Task: estimate the r²SCAN result for Co3 Pt1 Ti4 in C2/m, #12 (remark: doubtful).
Answer: computed band gap 0.00 eV

Q: What does HSE12s give for NaN3 in R-3m?
A: The computed band gap is 5.58 eV.

Task: estimate the OFR2 result for Fe1 Sc1 Si1 in P-62m, #189.
Answer: computed band gap 0.00 eV

Task: estimate the PBE0 result for Au1 I5 K2 in C2/m, #12.
Answer: computed band gap 1.67 eV

Q: What does LDA give for the Ca1 O3 Zr1 (010) surface in Cmcm, #63 (20.7 Å thin film)?
A: The computed band gap is 1.91 eV.

Q: What does HSE06 give for the Cu1 Ga1 U1 (10-10) surface in P63/mmc, #194 (4.0 Å thin film)?
A: The computed band gap is 0.00 eV.

Q: What does HSE06 give for the Cu4 Hf1 Zn4 (100) surface in I4/mmm, #139 (8.4 Å thin film)?
A: The computed band gap is 0.00 eV.

Task: estimate the B3PW91 result for Cd1 Mg2 S3 in Cm, #8.
Answer: computed band gap 3.65 eV

Task: estimate the HSE06 result for the Ba1 N1 O1 Y1 (100) surface in Pca21, #29 (7.1 Å thin film).
Answer: computed band gap 1.79 eV

Task: estimate the r2SCAN+D4 result for Bi1 K1 Se1 Te1 in R3m, #160.
Answer: computed band gap 1.54 eV

Task: estimate the HSE06 result for the (100) surface of Mg4Ag3 in I4/mmm (8.3 Å film).
Answer: computed band gap 0.00 eV

Task: estimate the GAM result for the Nb3 Ta8 (110) surface in C2/m, #12 (13.3 Å thin film).
Answer: computed band gap 0.00 eV

Task: estimate the PBEsol result for the In1 N3 Sc2 (100) surface in P4/nmm, #129 (8.0 Å thin film).
Answer: computed band gap 0.00 eV

Q: What does HSE06 give for the Ag5 Sc1 Y4 (110) surface in P4/mmm, #123 (5.0 Å thin film)?
A: The computed band gap is 0.00 eV.

Task: estimate the HSE06 result for a film with its surfaces parallel to the (101) planes of Ni1 Ti2 (~14 Å thick ({310} of the parent cubic lattice), outermost Ti replaced by Nb).
Answer: computed band gap 0.00 eV

Q: What does LDA give for the (100) surface of NiSi2P3 in Imm2 (7.0 Å film)?
A: The computed band gap is 0.00 eV.

Q: What does HSE06 give for the Br2 Ca1 H2 O2 Pb1 (010) surface in Cm, #8 (7.8 Å thin film)?
A: The computed band gap is 4.45 eV.

Task: estimate the HSE06 result for Au1 Bi1 Pd2 in Fm-3m, #225.
Answer: computed band gap 0.00 eV

Task: estimate the LDA result for ordered Mg0.5Zn2.5BN3 in I4/mmm, #139.
Answer: computed band gap 0.00 eV

Q: What does HSE06 give for HfPd6In in P4/mmm?
A: The computed band gap is 0.00 eV.

Q: What does PBEsol give for the Ca2 Ge3 Pd6 (10-10) surface in P-62m, #189 (18.9 Å thin film)?
A: The computed band gap is 0.00 eV.

Task: estimate the HSE12s result for the (010) surface of Fe5As in Cmmm (5.9 Å film).
Answer: computed band gap 0.00 eV

Task: estimate the r²SCAN result for the (100) surface of BaSr2Zn4 in Immm (4.4 Å film).
Answer: computed band gap 0.00 eV

Task: estimate the HSE06 result for the cubic ZnO2 (001) surface (9.8 Å thin film).
Answer: computed band gap 3.92 eV
Measurements on ZnO2 (Pa-3) find a band gap of 4.6 eV (nanostructure, optical absorption).

Task: estimate the HSE06 result for the (100) surface of AgZnPS4 in I-4 (14.2 Å film).
Answer: computed band gap 3.59 eV
When bulk AgZnPS4 (phase not stated) is measured, the band gap is 2.76 eV.

Task: estimate the HSE06 result for the Au8 Ga3 Sn2 (100) surface in C2/m, #12 (20.0 Å thin film).
Answer: computed band gap 0.00 eV

Q: What does HSE06 give for the ordered Zr0.5Ti0.5C (11-20) surface in R-3m, #166 (9.5 Å thin film)?
A: The computed band gap is 0.00 eV.

Q: What does HSE06 give for the Hf2 In1 Zn1 (110) surface in P4/mmm, #123 (10.7 Å thin film)?
A: The computed band gap is 0.00 eV.

Task: estimate the GW (G0W0 from r2SCAN) result for ordered Cs0.25K0.25Na0.5MgBi in I4mm, #107.
Answer: computed band gap 0.94 eV

Task: estimate the r²SCAN result for Cr1 Fe1 Mo1 in Cmmm, #65 (remark: doubtful).
Answer: computed band gap 0.00 eV

Q: What does HSE06 give for the (010) surface of Zr2Pt2Ga in C2/c (8.4 Å film)?
A: The computed band gap is 0.00 eV.

Q: What does HSE06 give for ordered Hg0.25Zn0.75S0.25Te0.75 in P3m1, #156?
A: The computed band gap is 0.50 eV.